Simulation summary

coesite (O$_{2}$Si), uniaxial strain ∥ [001]: -0.8%
functional: DD-RSH-CAM
remark: doubtful: a label or description may not fit the structure that was computed
computed smallest direct gap: 10.62 eV
expt.: unstrained O2Si (P42/mnm): optical gap = 8.75 eV (single crystal, 290 K, optical absorption threshold)

Lu$_{4}$S$_{2}$SiSn [I$\bar{4}$m2, no. 119], using the Y$_{4}$SnSiS$_{2}$ cell parameters
functional: PBEsol+U+SOC
density of states within about 0.2 eV of the Fermi level: 0.217 states/eV per atom

AlIr$_{4}$Nb [F$\bar{4}$3m, no. 216]
functional: r2SCAN meta-GGA
density of states within about 0.2 eV of the Fermi level: 0.865 states/eV per atom

NbW2AlC2 [P63/mmc]
functional: TM
volume: 12.5 Å³ per atom

GeHfO$_{4}$ [Cmmm, no. 65], biaxially strained by -2.4% in the (100) plane
functional: r2SCANh
computed band gap: 3.30 eV

GeNi$_{3}$S$_{4}$ [Pmm2, no. 25]
functional: PET-OMat-S (machine-learned potential)
energy relative to the I-42m order: 28.89 meV/atom

InKS$_{2}$ [Pna2$_{1}$, no. 33]
functional: DFT (PBEsol)
computed band gap: 2.07 eV

InN$_{8}$ScY$_{6}$ [P2/m, no. 10], biaxially strained by -0.5% in the (100) plane
functional: PET-MAD-S 1.6 (machine-learned potential)
volume: 13.9 Å³ per atom

UPd2Sn3 [P6/mmm]
functional: PET-OMat-S (machine-learned potential)
remark: not the ground state
lowest optical phonon at the zone centre (negative if imaginary): -64.08 cm⁻¹

Zr2Sn2S5Se3 [P3m1]
functional: rev-vdW-DF2
mean electron mass: 0.50 electron masses

C30H10F6N2O4S2 [P21/c], at 2 GPa
functional: r2SCAN+D3(BJ)
lattice constant a: 17.23 Å
lattice constant b: 4.764 Å
lattice constant c: 12.89 Å
density: 2.013 g/cm³
mean distance to the nearest neighbour: 1.244 Å
shortest distance from H to its first shell of neighbours: 1.076 Å
expt.: C30H10F6N2O4S2 (P21/c): a = 18.764, b = 4.777, c = 13.468 Å (single crystal, 296 K, single-crystal X-ray diffraction, on the paper's own axes)

BrClCs$_{6}$O$_{2}$ [Cmmm, no. 65]
functional: DFT (PBEsol)
bulk modulus: 18 GPa

C$_{13}$H$_{10}$N$_{4}$O$_{5}$ [C2, no. 5], at 2 GPa
functional: optB86b-vdW
computed smallest direct gap: 1.739 eV

CuP$_{3}$PbSi [Cm, no. 8], using the CuGeSiP$_{3}$ cell parameters
functional: r2SCAN meta-GGA
mean distance to the nearest neighbour: 2.284 Å
mean distance from the Pb site to its 4 nearest neighbours: 2.700 Å

BeMgPb$_{4}$S$_{6}$ [Cm, no. 8]
functional: DFT (PBEsol)
volume: 23.8 Å³ per atom

Ba3Ti2O7 [Imm2]
functional: DFT-LDA
computed smallest direct gap: 2.191 eV

gupeiite (Fe$_{3}$Si), uniaxial strain ∥ [111]: -1.5%
functional: PBEsol+DMFT
largest lasting moment of a d shell in the paramagnet: 2.297 μB
largest instantaneous moment of a d shell: 2.576 μB

Ba$_{2}$BrP [R$\bar{3}$m, no. 166]
functional: PBEsol+D3(BJ)
elastic constant C33: 50.06 GPa
elastic constant C44: 28.15 GPa
Poisson's ratio (Hill average): 0.278
longitudinal speed of sound in a polycrystal: 3.735 km/s
transverse speed of sound in a polycrystal: 2.072 km/s
elastic Debye temperature: 212.0 K

Mn$_{2}$Se$_{4}$Sn [I$\bar{4}$2m, no. 121]
functional: MVS
mean electron mass: 0.59 electron masses

Cu$_{2}$GeHgS$_{2}$Te$_{2}$ [Fmm2, no. 42]
functional: SG4
energy of formation: -0.13 eV per atom

DyAuPd4 [F-43m]
functional: PET-OMat-S (machine-learned potential)
lowest optical phonon at the zone centre (negative if imaginary): 18.10 cm⁻¹

Bi$_{3}$SbTe$_{6}$ [R$\bar{3}$m, no. 166], R$\bar{3}$m ordering, 17% unlike pairs
functional: r2SCAN+rVV10
computed band gap: 0.50 eV

Ge$_{6}$Ni$_{7}$Zr$_{4}$ [Im$\bar{3}$m, no. 229]
functional: DFT (PBEsol)
energy of formation: -0.69 eV per atom

CsRbAgBi [Ama2]
functional: MS0
volume: 42.9 Å³ per atom